First-principles data

- monoclinic RbC₂N₂Br (space group C2/m, #12): DSH computed bandgap 9.45 eV
- rhombohedral BiCrO₃ (space group R3c, #161): DSH computed bandgap 3.85 eV; vs experiment: BiCrO3 (monoclinic distorted perovskite, C2/c): band gap 1.4 eV (powder, soft X-ray emission and absorption)
- tetragonal LaPt₂In₂B (space group P4/mmm, #123): r2SCAN computed bandgap 0.00 eV
- tetragonal Al₂NP (space group P4̄m2, #115), under uniaxial strain of -1.6% in the [100] direction: PBEsol computed bandgap 0.00 eV
- trigonal Hg₃Zn₅S₅Se₃ (space group P3m1, #156), biaxially strained by +2.4% in the (0001) plane, cell otherwise fixed: optB86b-vdW computed bandgap 0.00 eV
- orthorhombic K₂AgSb (space group Cmcm, #63), under uniaxial strain of -1.5% in the [100] direction: B3PW91 computed bandgap 2.12 eV
- monoclinic WAlO₄ (space group C2/m, #12): PBEsol computed bandgap 1.08 eV
- hexagonal ZrPtZn (space group P6̄2m, #189): WC computed bandgap 0.00 eV
- MgO (space group P3m1): PBEsol computed bandgap 3.43 eV; vs experiment: MgO (NaCl type, Fm-3m): band gap 8.0 eV
- half-Heusler HfPdSn, under biaxial strain of +1.2% in the (111) plane: LDA computed bandgap 0.29 eV
- monoclinic ordered Ba₀.₇₅Sr₀.₂₅C₂ (space group C2, #5), applied [100]–[010] shear of +3.6%: HSE06 computed bandgap 3.44 eV
- triclinic In₄AlGaP₄Sb₂ (space group P1, #1): M06-SX computed bandgap 0.88 eV